First-principles data

Crystal; Symmetry; measured; Theory; Remark; Volume per atom [Å^3/atom]
Ag9Cu; P4/mmm; -; EAM (force field); -; 16.6
In5NP3As; Cm; -; r2SCAN; -; 23.9
CuInSnTe3Se; P1; -; PBEsol; -; 30.2
W2TaS6; Cm, monoclinic; -; rVV10; -; 18.9
ordered FeSi0.75Ge0.25; Im-3m, cubic; -; r2SCAN; -; 10.5
CrLiCs2Br6; P-3m1, trigonal; -; PBEsol; -; 30.5
Ni4Co2Fe3Mn; Pmm2, orthorhombic; -; r2SCAN; doubtful; 11.4
scandium orthovanadate; P2/c, monoclinic; ScVO4 (I41/amd): volume = 11.79 Å³/atom (296 K, diffraction); PET-OMat-S (machine-learned potential); -; 10.9
ZnCu2GeS2TeSe; P1, triclinic; -; HSE06; -; 21.6
CdLiAgSiSe4; I-4, tetragonal; -; r2SCAN; -; 24.7
Pt2Mg4CaSr; Pm, monoclinic; -; PBEsol; -; 23.2
Pb2Sn2Te3S; P4/mmm; -; PBEsol; -; 30.6
ZrNi5Pt3; Imm2; -; r2SCAN; -; 13.4
CdC4N2H4Cl2; C2/m; volume = 12.78 Å³/atom (295 K, diffraction); r2SCAN; -; 13.2
AlCo3Fe2; P2/m, monoclinic; -; r2SCAN; -; 11.4
hexagonal zinc metatitanate; -; -; SevenNet-l3i5 (machine-learned potential); -; 10.7
AuPdCa2; Cmmm, orthorhombic; -; SevenNet-0 (machine-learned potential); -; 23.4
Nb6Al2MgC3; Cm, monoclinic; -; PBEsol; doubtful: it relaxed to a cell whose proportions differ from the given one's by over 8%; 14.7
CoCr3; Cmcm, orthorhombic; -; MEAM (force field); -; 11.6
tellurium(IV) oxide; Ima2, orthorhombic; TeO2 (P41212): volume = 14.70 Å³/atom (diffraction); HSE06; -; 17.4
Ti2TaCo; P4/mmm; -; PBEsol; -; 14.8
PbMn4Sc4Si3; I4mm, tetragonal; -; r2SCAN; -; 18.4
Mg2WTeO8; P2; -; HSE06; -; 11.0
barium zinc oxide; P3_121, trigonal; volume = 17.00 Å³/atom (diffraction); HSE06; -; 16.8
ZnCdBeTe3; P3m1, trigonal; -; PET-MAD-S 1.6 (machine-learned potential); -; 28.6
Zr3SiS8; P-3m1; -; LDA; -; 20.0
CaP4; P2_1/c, monoclinic; -; PET-OMAD-S+D3(BJ) (machine-learned potential); -; 21.5
NiCu3Ti12; I4/mmm, tetragonal; -; r2SCAN+rVV10; -; 15.4
Fe2Si; P-62m; -; PBEsol; -; 11.1
rhombohedral KO3I; -; KO3I (P1): volume = 17.78 Å³/atom (diffraction); MACE-MPA-0 (machine-learned potential); -; 19.2
ordered NaBr0.5Cl0.5; P4/mmm, tetragonal; -; rev-vdW-DF2; -; 24.1
Au8Ag2InSn; C2/m; -; N12; -; 18.1